Zn7Rh (space group Fm-3m, no. 225), lattice parameters set to RhPd7 values by DFT-PBEsol -> arithmetic mean of the Voigt and Reuss shear moduli 32.59 GPa, Hill Young's modulus EH 87.31 GPa, single-crystal elastic constant C11 111.6 GPa, single-crystal elastic constant C12 80.20 GPa, single-crystal elastic constant C44 52.94 GPa, Poisson's ratio (Voigt–Reuss–Hill average) 0.340
W7Ti2 (space group P-3m1, no. 164), +3.6% strain along the [1-100] axis, no transverse cell relaxation by EAM (force field) -> E_strain 24.92 meV per atom, stress along the uniaxial loading direction (positive for tension) 13.08 GPa
C5H6O2 (space group P21/c), at 4.5 GPa by PET-OMAD-S+D3(BJ) (machine-learned potential) -> lowest optical phonon frequency at Γ (imaginary shown as negative) 64.31 cm^-1
IrAgCuBr6 (space group R3, no. 146), (0001)-plane biaxial strain: +2.4%, cell clamped out of plane by rVV10 (remark: doubtful: the smearing may have much effect on the result) -> net spin moment 0.1 μB/atom
PbTa2 (space group I4/mmm, no. 139) by DFT-HSE06 -> calculated bandgap energy 0.0 eV
TiCrP (space group P-62m), +2.4% biaxial strain in the (0001) plane by PET-OMat-S (machine-learned potential) -> volume 13 Å³/atom; vs measured: unstrained TiCrP (P-62m): volume = 12.96 Å³/atom (diffraction)
Fe6TiGe4Si2 (space group P6/mmm, no. 191) by DFT-r2SCAN -> calculated bandgap energy 0.0 eV
rock-salt indium phosphide, at a pressure of 1 GPa by MACE-MPA-0 (machine-learned potential) -> arithmetic mean of the Voigt and Reuss shear moduli 37.95 GPa, Hill Young's modulus EH 99.44 GPa, single-crystal elastic constant C11 156.6 GPa, single-crystal elastic constant C12 52.61 GPa, single-crystal elastic constant C44 30.68 GPa, Poisson's ratio (Voigt–Reuss–Hill average) 0.310; vs measured: InP (F-43m) at ambient pressure: shear modulus = 34.3 GPa (isotropic average of measured elastic constants), Young's modulus = 89 GPa, Poisson's ratio = 0.36
L12 Pt3Fe, (001) biaxial strain, ε = +1.6% by DFT (LDA) (remark: not the ground state) -> volume 14 Å³/atom; vs measured: unstrained Pt3Fe (Pm-3m): volume = 14.42 Å³/atom (diffraction)
PdBaBN (space group P4/nmm, no. 129) by PET-OMat-S (machine-learned potential) -> lowest optical phonon frequency at Γ (imaginary shown as negative) 82.60 cm^-1
CoAg4Cu3 (space group P3m1), -0.75% biaxial strain in the (10-10) plane by EAM (force field) -> E_strain 0.834 meV per atom, average in-plane normal stress (+ tensile, − compressive) -1.219 GPa
Zn3MgSeTe3 (space group P3m1, no. 156) by DFT-PBEsol (remark: without LO-TO splitting) -> highest-frequency Γ mode without LO–TO splitting 292 cm^-1